Calculated properties

InGaAl2O6 [Cm] by DFT-r2SCAN → computed minimum vertical band gap 3.561 eV
Mg₂AsI [R3m] by DFT-HSE06 → computed minimum vertical band gap 1.467 eV
BaZnF₄ [Cmc2₁] by DFT-PBE → computed minimum vertical band gap 4.645 eV
LuYAl₂O₆ [P4/mmm] by DFT-PBE → computed minimum vertical band gap 3.653 eV
clausthalite (PbSe), +1% equibiaxial strain in (111) by GW (G0W0@PBE) → computed minimum vertical band gap 0.629 eV; vs measured: unstrained PbSe (rocksalt, Fm-3m): smallest direct gap = 0.29 eV (300 K)
Al₆PAs₃Sb₂ [P3m1], -0.8% equibiaxial strain in (101̄0) by DFT-PBE → computed minimum vertical band gap 0.332 eV
PbZr₃O₄H₆ [Fm3̄m], under an applied pressure of 12 GPa by HSE06@PBE → computed minimum vertical band gap 2.788 eV
willemite-II Si₃N₄, -1.5% equibiaxial strain in (111) by PBE+D3(BJ) → computed minimum vertical band gap 4.212 eV; vs measured: unstrained Si3N4 (cubic spinel, Fd-3m): band gap = 4.8 eV (powder, soft X-ray absorption and emission spectroscopy)
Si3Ge5 [P-43m] by DFT (LDA) → computed minimum vertical band gap 0.488 eV
ScInO₂Se [P2/m] by mBJ → computed minimum vertical band gap 0.616 eV
wurtzite AlP [P63mc] by GW (G0W0@PBE) → computed minimum vertical band gap 3.354 eV; vs measured: AlP (F-43m): smallest direct gap = 3.6 eV (298 K)
GaAlN₂ [P3m1] by HSE06@PBE → computed minimum vertical band gap 4.077 eV
Ca₂MgZn₃O₆ [R3], -1% equibiaxial strain in (0001) by DFT-PBEsol → computed minimum vertical band gap 1.664 eV
ScAlO₃ [R32] by revTPSS → computed minimum vertical band gap 4.738 eV
SnHf3O8 [P3m1], +0.8% biaxial strain in the (0001) plane by DFT-PBE → computed minimum vertical band gap 4.021 eV
Pb₂TiSnO₆ [P4/mmm] by HSE03 → computed minimum vertical band gap 2.824 eV